Simulation summary

[DFT (r2SCAN)] Cs1 P3 Zn4 (space group P4/mmm, #123), +2.4% uniaxial deformation along [001]: lattice constant a = 4.043 Å, lattice constant c = 10.68 Å, density = 4.638 g/cm³, mean distance to the nearest neighbour = 2.589 Å, shortest distance from Zn to its first shell of neighbours = 2.394 Å, longest distance from Zn to its first shell of neighbours = 2.573 Å; vs experiment: unstrained Cs1 P3 Zn4 (P4/mmm): a = 4.085, c = 10.333 Å (200 K, diffraction)
[MACE-MPA-0 (machine-learned potential)] Hf1 Mg2 O1 S3 (space group Cm, #8): volume = 21.2 Å³/atom